DFT results

Ge3Si3N8 (Pm, no. 6) by r²SCAN => calculated band gap 3.64 eV
NbV2Si6 (001) surface (C222, no. 21), slab thickness = 6.4 Å by GGA-PBEsol => calculated band gap 0.00 eV
Y2Sc4AlInN8 (P-1, no. 2) by PW91 => calculated band gap 0.68 eV
HfZrSi4 (F222) by RPBE => calculated band gap 0.00 eV
double perovskite Ba2LiReO6 by HSE06@PBE => calculated band gap 3.42 eV
Ca4InAuN2 (Amm2, no. 38) by HSE => calculated band gap 0.00 eV
InGaN2 (R3m), (11-20) surface, 5.1 Å film by HSE06@PBE => calculated band gap 1.41 eV [experiment: In0.5Ga0.5N (alloy, wurtzite, P63mc): band gap = 1.75 eV (film, 295 K, optical absorption)]
In5P2As2Sb (I-4m2, no. 119) by GGA-PBE (remark: doubtful: so small a gap may close between the k-points) => calculated band gap 0.08 eV
HfWCo2Si2 (010) surface (Pmc2_1, no. 26), slab thickness = 7.1 Å by GGA-PBE => calculated band gap 0.00 eV
BiSbSe3 (R3m, no. 160), nanosheet, 3L by HSEsol => calculated band gap 0.66 eV
Ti2SiGe (P2_1/m, no. 11) by LDA => calculated band gap 0.00 eV
niobia (Pmmn, no. 59) by HSE06@PBE => calculated band gap 4.18 eV [experiment: Nb2O5 (amorphous): band gap = 3.4 eV]
zinc-blende GaAs (F-43m) by AM05 => calculated band gap 0.39 eV [experiment: band gap = 1.42 eV (300 K, bulk)]
Ca2SnGe, (010) thin film, around 9 Å in thickness, indices relative to the ordered structure's axes, outermost Ca exchanged for Ba by r²SCAN => calculated band gap 0.00 eV
tantalum monoboride, (001) thin film, ~8 Å thick by GGA-PBEsol => calculated band gap 0.00 eV
Cd2ZnS2Se (010) surface (Imm2, no. 44), slab thickness = 18.2 Å by SCAN => calculated band gap 1.74 eV